Calculated properties

We ran hybrid DFT (HSE06) on Sc2RhIr11Sn2B2 [P4mm] and found that its computed band-gap energy is 0.00 eV.
When CuSi₂W [No. 139] is calculated with DFT (r2SCAN), the computed band-gap energy is 0.00 eV.
We ran hybrid DFT (HSE06) on Be4SiP4 [P-43m] and found that its computed band-gap energy is 0.00 eV.
When Ni₂O₄Pt [No. 55] is calculated with r²SCAN+U, the computed band-gap energy is 2.09 eV.
We ran hybrid DFT (HSE06) on K3Ta2TcO8F [Cmmm] and found that its computed band-gap energy is 1.57 eV.
When B₃CrTi [No. 63] is calculated with hybrid DFT (HSE06), the computed band-gap energy is 0.00 eV.
We ran DFT (r2SCAN) on Cs₅Ge₂S₆Te [No. 14] and found that its computed band-gap energy is 1.59 eV.
When AlFeH₆Na [No. 149] is calculated with hybrid DFT (HSE06), the computed band-gap energy is 3.51 eV.
When GaN₆Nb₃ [No. 36] is calculated with DFT (r2SCAN), the computed band-gap energy is 1.00 eV.
When Cu₂Mn₃Se₄ [No. 215] is calculated with hybrid DFT (HSE06), the computed band-gap energy is 1.77 eV.
When Zn3O2 [P3m1] is calculated with DFT (r2SCAN), the computed band-gap energy is 0.00 eV.
We ran r²SCAN+U+rVV10 on BiO₅Ti₂ [No. 12] and found that its computed band-gap energy is 0.63 eV.
We ran r²SCAN+U on lanthanum orthoferrite (LaFeO₃) and found that its computed band-gap energy is 2.69 eV.
We ran r²SCAN+rVV10 on Cd₄Cl₄CuH₃O₄ [No. 156] and found that its computed band-gap energy is 0.63 eV.
When Ge₂O₆Si [No. 60] is calculated with hybrid DFT (HSE06), the computed band-gap energy is 5.02 eV.
We ran hybrid DFT (HSE06) on α-Al2O3 [R-3c] and found that its computed band-gap energy is 8.16 eV. When it is measured, the band gap is 8.8 eV.